Simulation summary

* Bi3As5Te6 (Pm): PBEsol+D3(BJ) (remark: doubtful: it includes the strain energy of another functional's geometry) enthalpy of formation 0.0 eV/atom
* Zn3Fe3Sc6BC2 (C2/m): SevenNet-l3i5 (machine-learned potential) enthalpy of formation -0.4 eV/atom
* Cu2PS4 (I-42m): MACE-MPA-0 (machine-learned potential) enthalpy of formation -0.3 eV/atom
* NiSc (Pm-3m): HSE06 (remark: doubtful: it includes the strain energy of another functional's geometry) enthalpy of formation -0.5 eV/atom [experimental value: formation enthalpy = -89.3 kJ/mol (give or take 0.024, by direct synthesis calorimetry)]